Calculated properties

Crystal  Symmetry  System  expt.  Method  Remark  Computed minimum direct band gap [eV]
MoWSe4  P-6m2, no. 187  -2% (0001) biaxial strain  unstrained MoWSe4 (alloy, P63/mmc): smallest direct gap 1.56 eV (optical absorption at room temperature)  GFN1-xTB (tight binding)  doubtful: it relaxed to a cell whose proportions differ from the given one's by over 8%  1.500
Zr3HfO8  P-42m, no. 111  -2% (110) biaxial strain  -  GW (G0W0 from PBEsol)  -  5.742
double perovskite InAgCs2F6  -  -  -  DFT (PBEsol)  doubtful  1.859
HfCl4  P2/c, no. 13  -  -  r2SCANh  -  5.106
BeO  P42/mnm  -2% biaxial strain in the (001) plane  unstrained BeO (wurtzite, P63mc): band gap 10.6 eV  DFT (PBEsol)  -  7.303
NbTaSc2O8  P2, no. 3  -  -  hybrid DFT (HSE06)  -  5.328
SnSe  -  two-dimensional structure  -  HSE03  -  0.962
ZnCdSSe  P3m1, no. 156  -1.5% (11-20) biaxial strain  Cd0.5Zn0.5S0.5Se0.5 (wurtzite, P63mc): band gap 2.45 eV (film, 300 K, optical transmission)  DFT (PBEsol)  -  0.721